Computed values

At the DFT-PBEsol level, YRu (space group Pm-3m) shows an elastic Debye temperature θ_D of 308.2 K. At the r2SCANh level, EuOH (space group R-3m, no. 166) (biaxial ε_∥ = -3%, (0001) plane) shows a maximum spin magnetic moment on a single atom of 6.007 μB, a strain energy of 20.21 meV/atom and an average of the two in-plane principal stresses (tension taken as positive) of -8.383 GPa. At the DFT-PBEsol level, KCuH2 (space group C2/m) (+3% uniaxial strain along [001], other dimensions held) shows a softest optical mode frequency at q = 0 (negative if unstable) of 62.71 cm⁻¹, a mean electronic dielectric constant ε_∞ of 4.575 and a zero-frequency electronic refractive index (directional average) of 2.139. At the SevenNet-l3i5 (machine-learned potential) level, YMnFeSi2 (space group I-4m2, no. 119) shows a volume per atom of 15 Å³ per atom. At the DFT (r2SCAN) level, monoclinic Y2O3 (space group C2/m) (+2.25% uniaxial strain along [100]) shows a softest optical mode frequency at q = 0 (negative if unstable) of 93.20 cm⁻¹. At the SevenNet-0 (machine-learned potential) level, Cs2K2ZnAs2 (space group R-3m) shows a bulk elastic modulus of 12 GPa. At the DFT-PBEsol level, Hf2ZrRh (space group P4/mmm) shows a softest optical mode frequency at q = 0 (negative if unstable) of 84.40 cm⁻¹. At the DFT-PBEsol level, Ta2HfAsP2 (space group Amm2, no. 38) shows a calculated VBM–CBM gap of 0.0 eV. According to MS0, Rb4K2OTe2 (space group I4/mmm, no. 139) has a calculated VBM–CBM gap of 1.9 eV. According to vdW-DF-C09, YIrAl (space group P-62m, no. 189) has a DOS near E_F (about ±0.2 eV) of 0.714 states/eV per atom. According to TPSS, SnAu2InSb2 (space group P-4m2, no. 115) (remark: doubtful) has a DOS near E_F (about ±0.2 eV) of 0.526 states/eV per atom. According to hybrid DFT (HSE06), CaZn2In (space group P4/mmm, no. 123) has a volume per atom of 22 Å³ per atom. According to vdW-DF3-opt1, Sr2PdGa3 (space group P-6m2) has a DOS near E_F (about ±0.4 eV) of 0.599 states/eV per atom. At the rVV10 level, ZnSe (space group P6222) shows a largest normal-mode wavenumber at the simulation cell's Brillouin-zone center of 213.1 cm⁻¹. According to hybrid DFT (HSE06), YCu (space group P6_3/mmc, no. 194) (at the lattice parameters of YPt) has a magnetization M of 0.2 μ_B/atom. At the PET-OMat-S (machine-learned potential) level, Hg2Zn3S5 (space group R3m) (remark: without LO-TO splitting) shows a highest phonon wavenumber at q = 0 (without LO–TO splitting) of 320 cm⁻¹. According to rev-vdW-DF2, CaNb2Ru3 (space group P4/mmm, no. 123) has a DOS near E_F (about ±0.2 eV) of 0.498 states/eV per atom. In experiments on BaAs2 (Pc), the volume is 28.99 Å³/atom (diffraction). According to DFT (r2SCAN), BaAs2 (space group C2/c, no. 15) has a volume per atom of 29 Å³ per atom. At the DFT (r2SCAN) level, cadmium hexafluorozirconate (space group Fm-3m, no. 225) (remark: without LO-TO splitting) shows a highest phonon wavenumber at q = 0 (without LO–TO splitting) of 645 cm⁻¹. At the PET-OMat-S (machine-learned potential) level, ordered AlP0.8As0.2 (space group R3m, no. 160) shows a volume per atom of 21 Å³ per atom. At the hybrid DFT (HSE06) level, ScB3N4 (space group P-4m2, no. 115) (remark: without LO-TO splitting) shows a highest phonon wavenumber at q = 0 (without LO–TO splitting) of 1131 cm⁻¹. At the hybrid DFT (HSE06) level, CaAu2P4 (space group I4/mmm) (on the lattice of CaNi2P4) shows a DOS near E_F (about ±0.2 eV) of 0.349 states/eV per atom. At the PET-OMat-S (machine-learned potential) level, InGaAl4P2As4 (space group Cm) shows a bulk elastic modulus of 67 GPa. According to DFT (r2SCAN), ordered Ca2Sn0.5Ge0.5P2 (space group Cm, no. 8) has a crystal density of 3.357 g/cc, an average nearest-neighbour interatomic distance of 2.654 Å, a lattice constant a of 19.36 Å, a b of 3.865 Å, a lattice parameter c of 6.287 Å and an interaxial angle β in the conventional cell of 90.65 deg.